Calculated properties

intermetallic CeIr3 (R-3m), -1.6% uniaxial strain along [11-20] | BEEF-vdW | V/N: 18.2 A^3/atom [experiment: unstrained CeIr3 (R-3m): volume = 17.65 Å³/atom (diffraction)]
intermetallic Mg3NbIr4 (I4/mmm) | r2SCAN | V/N: 15.1 A^3/atom
Ba4Mg4AsP3O2 (Amm2) | SevenNet-0+D3(BJ) (machine-learned potential) | V/N: 22.7 A^3/atom
CuSbF6 (Fm-3m) | SevenNet-l3i5 (machine-learned potential) | V/N: 16.8 A^3/atom
intermetallic Ti2NiLi5 (I4/mmm) | r2SCAN+rVV10 | V/N: 15.1 A^3/atom
cobalt(II) telluride (CoTe) (I4/m) | r2SCAN | V/N: 19.2 A^3/atom
TiSn2PtS8 (titanium tin platinum sulfide) (Cm), at 2 GPa | r2SCAN+rVV10 | V/N: 20.1 A^3/atom
Cd3HgS3Se (Amm2) | PET-OMat-S (machine-learned potential) | V/N: 27.3 A^3/atom
indium(III) telluride (In2Te3) (Cmc21), +0.5% biaxial strain in the (001) plane | BEEF-vdW | V/N: 37.5 A^3/atom [experiment: unstrained In2Te3 (F-43m): volume = 35.18 Å³/atom (diffraction)]
hexagonal PtSn | PET-OMat-S (machine-learned potential) | V/N: 20.8 A^3/atom [experiment: volume = 19.91 Å³/atom (diffraction)]
Sc4BiS3 (Pmmm) | r2SCAN | V/N: 20.2 A^3/atom
PbS (Amm2) | PBEsol | V/N: 28.7 A^3/atom [experiment: PbS (Fm-3m): volume = 25.91 Å³/atom (150 K, diffraction)]